DFT results

crystal & symmetry & system & functional & remark & result & expt. \\
\hline
Br$_2$H$_5$N & Imm2 & - & vdW-DF3-opt1 & - & effective mass of electrons 0.36 m₀ & - \\
SrSbPO6 & P312 & - & PBEsol & - & volume per atom 13 Å^3/atom & - \\
SbScSe$_3$ & P2$_1$/m & - & HSE06 & - & calculated electronic band gap 1.0 eV & - \\
HfSe$_2$Te$_2$Zr & C2/m & - & rVV10 & - & calculated electronic band gap 0.0 eV & - \\
LaLiPbSeTe$_2$ & Cmcm & - & MACE-MPA-0 (machine-learned potential) & without LO-TO splitting & highest optical phonon frequency at Γ 325 1/cm & - \\
SnGe4 & C2/m & - & r²SCAN & - & formation energy from the elements 0.0 eV/atom & - \\
YSc2Rh3Ni6 & C2/m & - & GAM & - & volume per atom 15 Å^3/atom & - \\
N$_2$NaP & Fd$\bar{3}$m & - & HSE06 & - & calculated minimum direct band gap 1.623 eV & - \\
Ge$_4$PbSi$_3$ & R3m & -2.25% biaxial strain in the (0001) plane & rev-vdW-DF2 & - & volume per atom 24 Å^3/atom & - \\
WSTe & P-3m1 & on the lattice of HfSTe & r2SCAN+rVV10+SOC & - & electronic DOS in a window of about ±0.2 eV centered on the Fermi energy 0.540 states/eV per atom & - \\
ordered In$_{0.2}$Ga$_{0.8}$P & Imm2 & - & PBEsol & - & reciprocal of the direction-averaged inverse hole effective mass 0.219 m₀; polycrystalline shear modulus in the Voigt-Reuss-Hill approximation 47.60 GPa; aggregate Young's modulus Y (VRH) 119.3 GPa; highest zone-center phonon frequency of the computed cell 377.0 1/cm; Voigt-Reuss-Hill Poisson ratio ν$_{VRH}$ 0.253; empirical-model Hv 7.188 GPa & - \\
selenium(IV) oxide (SeO$_2$) & P4$_2$/mbc & - & SevenNet-0+D3(BJ) (machine-learned potential) & - & volume per atom 15 Å^3/atom & volume = 14.65 Å³/atom (173 K, diffraction) \\
CuPtRh$_2$ & I4/mmm & - & HSE06 & - & calculated electronic band gap 0.0 eV & - \\
Zr2MnCo6Sn3 & Immm & - & HSE06 & - & calculated electronic band gap 0.0 eV & - \\
C$_2$TaTi & Pmmn & - & WC & - & electronic DOS in a window of about ±0.2 eV centered on the Fermi energy 0.289 states/eV per atom & - \\
Sb4SSe3Te2 & R3m & - & DD-RSH-CAM+SOC & - & calculated electronic band gap 0.4 eV & - \\
As$_4$Ba$_3$Cd$_2$Hg$_2$ & P$\bar{3}$m1 & - & PBEsol & without LO-TO splitting & highest optical phonon frequency at Γ 162 1/cm & - \\
Ga$_2$Ge$_2$STe & P2/m & - & LDA & - & volume per atom 24 Å^3/atom & - \\
Pd$_5$Rh & P4/mmm & -2% biaxial strain in the (100) plane & r²SCAN & - & lowest optical-branch frequency at the BZ center (negative for an imaginary mode) 73.41 1/cm & - \\
BaCaOS & P6$_3$mc & - & PBEsol & - & volume per atom 25 Å^3/atom & - \\
indium(III) phosphide (InP) & - & - & PBEsol & - & Tr(κ$_L$)/3 at room temperature 65.76 W m⁻¹ K⁻¹; isotopically pure lattice thermal conductivity κ$_{pure}$ at room temperature, averaged over x, y and z 66.48 W m⁻¹ K⁻¹ & thermal conductivity = 70 W/(m K) (zincblende, 300 K) \\
ordered In$_{0.8}$Al$_{0.2}$Sb & I$\bar{4}$ & - & PBEsol & - & elastic tensor component C$_{44}$ 28.67 GPa; Voigt-Reuss-Hill Poisson ratio ν$_{VRH}$ 0.287; empirical-model Hv 3.324 GPa; aggregate compressional wave velocity V$_P$ 3.682 km/s; v$_t$ (polycrystal) 2.011 km/s; θ$_D$^el 207.3 K & - \\
nickel titanium (TiNi) & P4/nmm & - & RPA@r2SCAN & - & formation energy from the elements -0.2 eV/atom & TiNi (phase not stated): formation enthalpy = -67 kJ/mol (298 K) \\
monoclinic aluminium niobate & - & +2% biaxial strain in the (001) plane & HSE06+BSE & - & exciton binding energy (lowest direct state) 1.188 eV; optical gap (lowest bright exciton) 4.355 eV; 589 nm refractive index with excitonic contributions included 2.096 & - \\
AgCuF6 & P312 & - & PET-OMat-S (machine-learned potential) & - & lowest optical-branch frequency at the BZ center (negative for an imaginary mode) 127.0 1/cm & - \\
AgNi$_2$PdSn$_2$ & Cmmm & +2.4% biaxial strain in the (100) plane & BEEF-vdW & without LO-TO splitting & highest optical phonon frequency at Γ 209 1/cm & - \\
beta-indium(II) selenide & - & +1% uniaxial strain along [1-100] & PET-OMat-S+D3(BJ) (machine-learned potential) & - & lowest optical-branch frequency at the BZ center (negative for an imaginary mode) 17.20 1/cm & - \\
tantalum(V) oxide (Ta$_2$O$_5$) & Pmmn & +1.6% biaxial strain in the (100) plane, other dimensions held & HSE06+BSE & - & exciton binding energy (lowest direct state) 0.859 eV; 589 nm refractive index with excitonic contributions included 2.214 & unstrained Ta2O5 (phase not stated): refractive index = 2.28 (at 400 nm) \\
Ca3VO4 & P2/c & - & r²SCAN & - & net magnetic moment μ 0.0 Bohr magnetons per atom & - \\
BInTa$_3$ & Pm$\bar{3}$m & - & r²SCAN & - & volumetric mass density 13.21 g/cm3; average distance from each atom to its closest neighbor 2.371 angstrom; unit-cell edge length a 4.379 angstrom; mean distance between the tantalum site and the 2 closest atoms 2.190 angstrom & - \\
Au2HgSnSeTe3 & Cm & - & PBEsol & - & electronic DOS in a window of about ±0.2 eV centered on the Fermi energy 0.153 states/eV per atom & - \\
Mo$_2$NiPt & Pmmm & - & r²SCAN & - & volume per atom 14 Å^3/atom & - \\